Simulation summary

When Pt3Cd (Cmmm) is calculated with PET-OMat-S (machine-learned potential), the atomic volume is 16.4 Å^3/atom.
When Si2GeSn (Fmm2) is calculated with LDA, the atomic volume is 25.1 Å^3/atom.
We ran r2SCAN on CrRh2 intermetallic (Immm) (remark: not the ground state; doubtful: a missing or small moment may come from starting with too little spin, or none) and found that its atomic volume is 13.0 Å^3/atom.
We ran r2SCAN on CoNiB2 (Amm2) (at 8 GPa) and found that its atomic volume is 7.6 Å^3/atom.
We ran r2SCAN+rVV10 on Pb3Sn2SeTe4 (I4mm) (+2.4% [100] uniaxial strain) and found that its atomic volume is 32.6 Å^3/atom.
When ordered Cd0.625Hg0.375S (P3m1) ((0001) plane strained biaxially by -3%) is calculated with PBEsol, the atomic volume is 24.2 Å^3/atom.
In the lab, RbAu (Pm-3m) shows a volume of 34.41 Å³/atom (293 K, diffraction). We ran LC-ωPBE on rubidium auride (Fm-3m) and found that its atomic volume is 44.6 Å^3/atom.
When CaMgZnAl intermetallic (F-43m) (at 1.5 GPa) is calculated with PET-OMAD-S (machine-learned potential), the atomic volume is 20.0 Å^3/atom.
When ordered Ga0.5Al0.25In0.25As0.75Sb0.25 (Cm) is calculated with MACE-MPA-0 (machine-learned potential), the atomic volume is 26.5 Å^3/atom.
When MgPt2In intermetallic (I4/mmm) ((001) plane strained biaxially by -1.5%) is calculated with LDA, the atomic volume is 15.7 Å^3/atom.
When gallium aluminum arsenide (GaAl2As3) (I-4m2) (-1% [001] uniaxial strain) is calculated with optPBE-vdW, the atomic volume is 23.7 Å^3/atom.
When Cu2GeS2Te (Imm2) (-2% [010] uniaxial strain) is calculated with PBEsol, the atomic volume is 20.2 Å^3/atom.
We ran PBEsol on Al3P2As (Imm2) (at 2 GPa) and found that its atomic volume is 20.8 Å^3/atom.
We ran vdW-DF3-opt2 on InSiS3 (P-31m) ((0001) plane strained biaxially by +0.5%) and found that its atomic volume is 21.8 Å^3/atom.
Experiment gives unstrained InN (P63mc) a volume of 15.39 Å³/atom (diffraction). We ran HSE12s on cubic indium mononitride ((110) plane strained biaxially by -3%) and found that its atomic volume is 14.8 Å^3/atom.
We ran HISS on Sr2Ca intermetallic (R-3m) and found that its atomic volume is 54.0 Å^3/atom.
We ran MACE-MPA-0 (machine-learned potential) on BaRh2Sn (R-3m) and found that its atomic volume is 26.0 Å^3/atom.
When HfZrCo2Zn (Imm2) (+1.5% uniaxial strain along [010]) is calculated with HSE06, the atomic volume is 15.5 Å^3/atom.
When ordered CaSn0.5Si0.5As2 (I-4) is calculated with r2SCAN, the atomic volume is 26.8 Å^3/atom.
When Pd4AuIn intermetallic (C2/m) (at 3 GPa) is calculated with PET-MAD-S 1.6 (machine-learned potential), the atomic volume is 15.8 Å^3/atom.
When Cu2Au3Sn intermetallic (C2/m) is calculated with HSE06 (remark: doubtful: it relaxed to a cell whose proportions differ from the given one's by over 8%), the atomic volume is 16.6 Å^3/atom.
We ran PET-OMAD-S (machine-learned potential) on indium aluminum antimonide (In2AlSb3) (P3m1) and found that its atomic volume is 32.6 Å^3/atom.
When Cs3RbAu2P2 (Pm) (+1.5% biaxial strain in the (001) plane) is calculated with r2SCAN+SOC, the atomic volume is 34.7 Å^3/atom.
When TiIr2Zn intermetallic (P4/mmm) is calculated with SCAN+rVV10, the atomic volume is 13.7 Å^3/atom.
We ran BLYP on YAu5 intermetallic (F-43m) and found that its atomic volume is 21.4 Å^3/atom.
When TiIrAl4 (Cmmm) is calculated with SevenNet-l3i5 (machine-learned potential), the atomic volume is 18.1 Å^3/atom.
We ran N12 on SrZnGa (Imm2) and found that its atomic volume is 22.8 Å^3/atom.
When CuBi2F8 (C2/m) is calculated with SevenNet-l3i5 (machine-learned potential), the atomic volume is 14.6 Å^3/atom.
When Pd2Cd5Ag intermetallic (Cmmm) is calculated with vdW-DF3-opt1, the atomic volume is 17.8 Å^3/atom.
When SbGa2Al3As6 (P3m1) is calculated with r2SCAN, the atomic volume is 24.5 Å^3/atom.
Experiment gives unstrained Co (P63/mmc) a volume of 11.07 Å³/atom (diffraction). We ran PBEsol on hcp cobalt metal (+1% [1-100] uniaxial strain) and found that its atomic volume is 10.4 Å^3/atom.
We ran PET-OMat-S (machine-learned potential) on Hf2BTe (R-3m) and found that its atomic volume is 18.9 Å^3/atom.